Heusler Pd<sub>2</sub>SbY / r2SCAN / theoretical electronic band gap: 0.00 eV
technetium(VI) fluoride [#148] / PBEsol+DMFT / theoretical electronic band gap: 0.00 eV
Co<sub>5</sub>Cu<sub>3</sub> [#166], +2.25% biaxial strain in the (0001) plane / r2SCAN / net magnetic moment μ: 1.14 μB per atom
magnesium metagermanate [#11], at 4 GPa / rev-vdW-DF2 / electron effective mass m*: 0.36 m_0
BaMnNiAs2 [I-4m2], spins parallel / PBEsol / atomic volume: 19.9 Å³ per atom
Mg<sub>14</sub>O<sub>24</sub>Si<sub>5</sub> [#55], +1% biaxial strain in the (001) plane / PET-MAD-S 1.6+D3(BJ) (machine-learned potential) / atomic volume: 9.8 Å³ per atom; vs expt.: unstrained Mg14O24Si5 (Pbam): volume = 9.72 Å³/atom (diffraction)
La<sub>6</sub>O<sub>2</sub>Sn<sub>3</sub> [#139], +1.6% biaxial strain in the (001) plane / PBEsol / near-Fermi-level density of states (DOS, window half-width ≈ 0.4 eV): 0.585 states/eV per atom / strain energy: 5.367 meV per atom / mean in-plane stress (negative in compression): 1.861 GPa
Cl<sub>6</sub>Mg<sub>2</sub>Pb [#162], -1.5% biaxial strain in the (0001) plane / r2SCAN / atomic volume: 24.8 Å³ per atom
CdF<sub>6</sub>Hf [#225] / r2SCAN / lattice parameter a: 8.426 Å / density: 4.496 g cm⁻³ / mean distance to the closest neighbouring atom: 2.018 Å
dititanium monoxide [#136], on the lattice of Zr2O / r2SCAN (remark: doubtful) / mean distance to the closest neighbouring atom: 2.116 Å
Ti5In3 [P63/mcm] / SOGGA / atomic volume: 18.5 Å³ per atom
As<sub>3</sub>GaIn<sub>3</sub>Sb [#123] / LDA / atomic volume: 22.4 Å³ per atom